We ran MVS on AgH₂N in #113 and found that its calculated lowest direct bandgap is 0.536 eV.
When TaNiGa in F-43m (+2% biaxial strain in the (001) plane) is calculated with B1WC, the calculated lowest direct bandgap is 0.595 eV, the elastic strain energy is 12.00 meV per atom and the ⟨σ_∥⟩ (tension positive) is 6.572 GPa.
When TaLaSr₂O₆ in #148 is calculated with HSE, the calculated lowest direct bandgap is 5.429 eV.
We ran HSE on LuNbO₄ (lutetium orthoniobate) in #216 and found that its calculated lowest direct bandgap is 6.100 eV, its G_VRH is 11.26 GPa, its E_Hill is 32.12 GPa, its elastic constant C11 is 82.41 GPa, its elastic constant C12 is 67.08 GPa and its elastic constant C44 is 14.58 GPa.
When Zn₂Pb₂SeSTe₂ in #6 (on the lattice of Pb2Sn2SeSTe2) is calculated with r²SCAN (remark: doubtful: a control may not isolate what it is meant to, or may not be quite as described), the calculated lowest direct bandgap is 0.743 eV.
When Al₃InAsSb₃ in #156 is calculated with TASK, the calculated lowest direct bandgap is 0.714 eV.
We ran GGA-PBEsol on B6O in R-3m and found that its calculated lowest direct bandgap is 1.820 eV.
When IrTaSi in #216 (-1.5% uniaxial strain along [111]) is calculated with GGA-PBEsol, the calculated lowest direct bandgap is 1.273 eV.
We ran DD-RSH-CAM on chalcopyrite ZnGeP2 in I-42d (-1% biaxial strain in the (001) plane) and found that its calculated lowest direct bandgap is 2.098 eV. Measurements on unstrained ZnGeP2 (chalcopyrite, I-42d) find a smallest direct gap of 2.37 eV (298 K).
When SrSc2HfO6 in R3 is calculated with r²SCAN, the calculated lowest direct bandgap is 5.160 eV.
When Cs₃At₂IBr₃Cl₃ in #8 (on the lattice of Fr3At2IBr3Cl3) is calculated with M11, the calculated lowest direct bandgap is 7.703 eV.
When Al₅In₂P₇ in #119 (on the lattice of In2Al5As7) is calculated with r2SCAN+D4, the calculated lowest direct bandgap is 1.888 eV.
When ZnC₄H₄Se₄ in #5 is calculated with HSE12, the calculated lowest direct bandgap is 2.909 eV.
We ran HSE on Ga3AlN4 in I-42m (-3% uniaxial strain along [001]) and found that its calculated lowest direct bandgap is 3.616 eV. When Ga3AlN4 (alloy, P63mc) is measured, the band gap is 3.95 eV (film, 106 nm, 300 K, spectroscopic ellipsometry).
We ran DSH on HgBa₂O₂Br₂ in #12 and found that its calculated lowest direct bandgap is 6.436 eV.
We ran HSE on GaInN₂ in #166 (on the lattice of ScGaN2) and found that its calculated lowest direct bandgap is 2.202 eV. Experiment gives In0.5Ga0.5N (alloy, wurtzite, P63mc) a band gap of 1.75 eV (film, 295 K, optical absorption).
We ran HSE on Al₆GaBN₈ in #216 and found that its calculated lowest direct bandgap is 4.497 eV.
We ran SOGGA11 on HfSSe in #156 (-2% biaxial strain in the (0001) plane) and found that its calculated lowest direct bandgap is 1.244 eV.
We ran rVV10 on SnSb₂Te₄ in #166 (-1% uniaxial strain along [1-100]) (remark: doubtful: the gap is so narrow that the bands may be crossed or inverted) and found that its calculated lowest direct bandgap is 0.117 eV.
When GaNaH in #166 is calculated with HSE, the calculated lowest direct bandgap is 0.402 eV.
We ran DD-RSH-CAM+SOC on SrZnO₂ (strontium zincate) in #166 (+2% biaxial strain in the (10-10) plane) and found that its calculated lowest direct bandgap is 6.043 eV. When SrZnO2 (Pnma) is measured, the band gap is 3.95 eV (nanostructure, optical absorption edge).
We ran PBE0 on AgRbC₂ in #123 and found that its calculated lowest direct bandgap is 4.548 eV.
When AlSiCN in #156 (-2.4% uniaxial strain along [11-20]) is calculated with rSCAN, the calculated lowest direct bandgap is 4.750 eV.
We ran DD-r2SCANH on AlSc₃GeO₈ in #8 and found that its calculated lowest direct bandgap is 6.508 eV.